formula; space group; case; functional; remark; volume [Å³ per atom]; expt.
SrCuO2; No. 65; -; r2SCAN; -; 14; -
CaLaIrZn; Amm2; -; PET-OMat-S (machine-learned potential); -; 25; -
TaHf7N4; No. 156; -1.6% (0001) biaxial strain; PBEsol; -; 15; -
Cu3GeO4; No. 121; -; r2SCAN; -; 12; -
Cd2LaInSi; No. 107; -; PET-MAD-S 1.6 (machine-learned potential); -; 23; -
Ge3Bi2Se6; No. 160; at a pressure of 0.5 GPa; r2SCAN+rVV10; -; 25; -
chalcopyrite silver gallium sulfide; -; under uniaxial strain of +1% in the [100] direction; MACE-MPA-0+D3(BJ) (machine-learned potential); -; 21; unstrained AgGaS2 (I-42d): volume 21.30 Å³/atom (diffraction)
Cu2CoGeTe4; I-42m; -; r2SCAN; not the ground state; 27; -
C10H4Cl2N4Se4; No. 14; -; PET-OMat-S+D3(BJ) (machine-learned potential); doubtful: it relaxed to a cell whose proportions differ from the given one's by over 8%; 14; -
TaMoRuCo4Rh; No. 38; under uniaxial strain of +1.5% in the [100] direction; MACE-MPA-0 (machine-learned potential); -; 13; -
Sc2Ti3N4; No. 164; -1% (0001) biaxial strain; optPBE-vdW; -; 11; -
LiRa2ReO6; Fm-3m; -; HSE06; -; 14; -
In2Ga2AlSb5; No. 20; -0.5% (001) biaxial strain; PBEsol; -; 31; -
Ni2SnSb; P-6m2; -; LAK; -; 18; -
InMgSb; No. 160; -3.6% (0001) biaxial strain; PBEsol; -; 26; -
NbWZr2S8; P3m1; -; rVV10; -; 21; -
PtCu3; No. 25; -; OFR2; -; 12; -
Np3Tl; No. 221; -; HSE06; -; 30; volume 26.16 Å³/atom (diffraction)
TaW3S5Te3; No. 156; -1.5% (0001) biaxial strain; r2SCAN+D3(BJ); -; 20; -
CuZnO2; No. 156; under uniaxial strain of -2% in the [1-100] direction; PET-OMat-S (machine-learned potential); -; 12; -
Nb11Ru; Immm; +3% uniaxial strain along [010]; PBEsol; -; 17; -
Au5Pt; No. 189; -; PET-OMat-S (machine-learned potential); -; 18; -
MgCd5ZnTe7; No. 160; -; r2SCAN; -; 34; -
In3BN2P2; No. 156; -; TM; -; 17; -
Hf2Ti2NbN5; R-3m; +1.2% biaxial strain in the (0001) plane; PBEsol; -; 11; -
Zr4N3; No. 12; -; PBEsol; -; 14; -
Si7C; No. 6; -; r2SCAN; -; 17; -
Cu3Fe2Co; No. 6; at a pressure of 4 GPa; EAM (force field); -; 12; -
Mg4Sn3; Immm; at 0.5 GPa; r2SCAN; -; 23; -
Mg2CoAl; No. 194; -; OFR2; -; 16; -
In2Ga3As3Sb2; No. 160; -; optPBE-vdW; -; 29; -
Ir4Cd3Si; No. 139; -; PET-MAD-S 1.6 (machine-learned potential); -; 16; -